Computed values

orthorhombic GeS (100)/cubic DyNiSb (110) interface; r2SCAN+rVV10; interface separation energy: 1.13 J m-2; shortest nearest-neighbor distance across the interface: 2.28 Å; interface dipole (ID): 0.0754 eV
cubic Mg2Sn (111) covered by rhombohedral KTbS2 (10-14), lattice match 2; r2SCAN+rVV10 with HSE06 band edges (remark: 4f levels left out); valence-band edge of KTbS2 above that of Mg2Sn: -2.97 eV; conduction-band edge of KTbS2 above that of Mg2Sn: 0.128 eV
cubic CeO2 (110) covered by orthorhombic YFeO3 (001), lattice match 2; r2SCAN+rVV10 with HSE06 band edges; valence-band edge of YFeO3 above that of CeO2: 1.04 eV; conduction-band edge of YFeO3 above that of CeO2: 1.19 eV
orthorhombic ZnGeN2 (010)/rhombohedral Bi2Te3 (0001) interface; r2SCAN+rVV10; interface separation energy: 0.424 J m-2; shortest nearest-neighbor distance across the interface: 2.83 Å; interface dipole (ID): 0.761 eV
cubic SrZrO3 (100)/cubic KMgF3 (100) interface; r2SCAN+rVV10; interface separation energy: 2.10 J m-2; shortest nearest-neighbor distance across the interface: 1.96 Å; interface dipole (ID): -0.499 eV
P63mc CdS(11-20) on Pm-3m CsHgF3(110), fit 2; r2SCAN+rVV10; interface separation energy: 0.770 J m-2; shortest nearest-neighbor distance across the interface: 2.15 Å; interface dipole (ID): -0.113 eV
CuPd (110) bonded to rock salt-structured TiC (001); r2SCAN+rVV10; work of interfacial separation per unit area: 2.73 J m-2; work of adhesion W_ad (at most 2γ_metal): 2.73 J m-2; contact angle θ: 66.5 °; interfacial distance: 2.06 Å
cubic Au (111)/cubic Ag (111) interface; r2SCAN+rVV10; interface separation energy: 2.47 J m-2; shortest nearest-neighbor distance across the interface: 2.89 Å; Φ(Au) − Φ(Ag): 0.815 eV
Ta3Cr on amorphous ZrO2; r2SCAN with HSE06 band edges (remark: a learned potential made the glass; doubtful); Schottky barrier Φ_p: 4.02 eV
ZrNCl monolayer on a NiTe2 electrode; r2SCAN+rVV10; unrelaxed separation energy per unit area: 0.227 J m-2; interlayer distance: 3.52 Å; WF of the contact: 4.62 eV; VL shift on addition of the two-dimensional layer: 0.159 eV
AlPt3 (Pm-3m, No. 221); DFT-r2SCAN; ΔE_f: -0.72 eV/atom; vs lab value: AlPt3 (P4/mbm): formation enthalpy = -280 kJ/mol (quoted from the de Boer 1988 and Pretorius 1991 compilations)
Si1−xGex (x = 0.28125)/Si1−xGex (x = 0.03125) heterostructure, (110) orientation, at the in-plane lattice constant of Si0.8125Ge0.1875; HSE06 with spin–orbit coupling; conduction-band edge of Si0.96875Ge0.03125 above that of Si0.71875Ge0.28125: -0.114 eV; valence-band edge of Si0.71875Ge0.28125 above that of Si0.96875Ge0.03125: 0.201 eV; theoretical band gap E_g of Si0.71875Ge0.28125: 0.986 eV; theoretical band gap E_g of Si0.96875Ge0.03125: 1.07 eV